Calculated properties

PBE gives Sn$_{4}$CoLu (Cmmm) a volume of 22.9 Å³ per atom.
PBE+U predicts that BaYV$_{2}$O$_{6}$ (P$\bar{1}$, no. 2) has a volume of 12.3 Å³ per atom.
r2SCAN+D3(BJ) gives Sn$_{4}$S$_{7}$Te (P3m1) a volume of 24.1 Å³ per atom.
PET-MAD-S 1.6 (machine-learned potential) gives In2PAs (P3m1) a volume of 27.0 Å³ per atom.
PET-OMat-S+D3(BJ) (machine-learned potential) predicts that AlGa$_{2}$As$_{3}$ (I$\bar{4}$m2) has a volume of 22.9 Å³ per atom.
rev-vdW-DF2 predicts that SnGeO$_{2}$ (Cmc2$_{1}$) has a volume of 16.5 Å³ per atom.
PBEsol predicts that BaPd2Bi2 (P4/mmm) has a volume of 26.6 Å³ per atom.
PET-MAD-S 1.6 (machine-learned potential) predicts that WVTi$_{2}$Si$_{8}$ (C222) has a volume of 13.3 Å³ per atom.
PBE predicts that GePb$_{3}$C$_{3}$Sn (Pm) (-2% equibiaxial strain in (100)) has a volume of 21.5 Å³ per atom.
PBE gives Cd3Zn3S4Se2 (P3m1) (-3% biaxial strain in the (0001) plane) a volume of 23.3 Å³ per atom.
PET-OMat-S (machine-learned potential) gives Li2Cd2NAs (R3m) (at 10 GPa) a volume of 15.0 Å³ per atom.
As measured, PtGe (Pnma) has a volume of 16.14 Å³/atom (diffraction). SevenNet-0 (machine-learned potential) gives MnP-type PtGe (Pnma) a volume of 16.9 Å³ per atom.